First-principles data

With r²SCAN with independent particles and HSE06's gap, at long wavelengths, we obtain for sulvanite-type Cu3S4Ta a long-wavelength birefringence in the independent-particle approximation of 0.000 and a long-wavelength refractive index (IPA) of 2.46. Measurements on Cu3S4Ta (P-43m) find a refractive index of 2.45 (film, at 477 nm, optical interference fringes).
Calculations on B2BaMgO5 [C2, No. 5] with r2SCAN yield an E_f of -2.91 eV/atom.
Calculations on Li2P3Sc2 [R-3m, No. 166] with a learned potential, which relaxed it where DFT didn't yield a MLIP-relaxed volume of 17.33 Å³/atom, a MLIP formation energy of the MLIP-relaxed structure of -1.132 eV/atom and an E_hull (ML potential only, no DFT relaxation) of 120 meV atom⁻¹.
Calculations on NaNbBr2Cl6 [P-1] with r²SCAN, of the electrons alone yield a birefringence Δn of 0.435 and a n of 1.945.
With r2SCAN, we obtain for Al2Si2SrY [P6_3/mmc, No. 194] a net magnetization of 0.00 Bohr magnetons per atom.
Calculations on CsBaI3 [Cmcm] with r²SCAN+rVV10 yield a computed direct band gap of 4.20 eV.
Calculations on As4Pt2SrY3 [R3m, No. 160] with PBEsol yield a net magnetization of 0.00 Bohr magnetons per atom.
Calculations on BrLuO3Ti [C2/m, No. 12] with optB86b-vdW yield an E_f of -3.11 eV/atom.
Calculations on BrHg2NaO2 [P6_222, No. 180] with HSE06 yield a computed energy band gap of 3.00 eV.
Calculations on zinc-blende ZnSe [F-43m] with r²SCAN+rVV10 yield a ρ of 5.33 g/cm^3 and an energy relative to competing phases of -494 meV atom⁻¹. In experiments on it, the density is 5.26 g/cm³ (theoretical density).
With r2SCAN, we obtain for Mo5SiB2 [I4/mcm] a ρ of 8.74 g/cm^3, an energy relative to competing phases of 3 meV atom⁻¹, an atomisation energy per atom of 6.07 eV/atom and a density of states at the Fermi level of 0.57 per eV per atom. When it is measured, the density is 8.8 g/cm³ (T2, tetragonal D8).
Calculations on Ge2BrF3 [P-3m1] with r²SCAN+rVV10 yield a net magnetization of 0.00 Bohr magnetons per atom.
Calculations on CuH6Na2Pd [Fm-3m, No. 225] with r2SCAN yield a ρ of 4.18 g/cm^3, an atomisation energy per atom of 2.61 eV/atom and a density of states at the Fermi level of 0.119 per eV per atom.
With PBEsol, quasi-harmonic to first order, we obtain for C2Lu3Sn2Th [P3m1, No. 156] a direction-averaged linear CTE at 300 K from PBEsol of 9.8 ×10⁻⁶ K⁻¹, a PBEsol mean coefficient of linear thermal expansion (CLTE) between 300 and 1000 K of 10.3 ×10⁻⁶ K⁻¹, a PBEsol Grüneisen parameter γ at 300 K of 1.41 and an isochoric thermal pressure coefficient at 300 K calculated with the PBEsol functional of 2.56 MPa/K.
Calculations on ThTiO4 [I41/a] with r2SCAN yield an E_f of -3.74 eV/atom.
With r2SCAN, we obtain for NaTlO2 [R-3m] a modulus of rigidity (G) of 43.7 GPa and a modulus of elasticity of 113 GPa.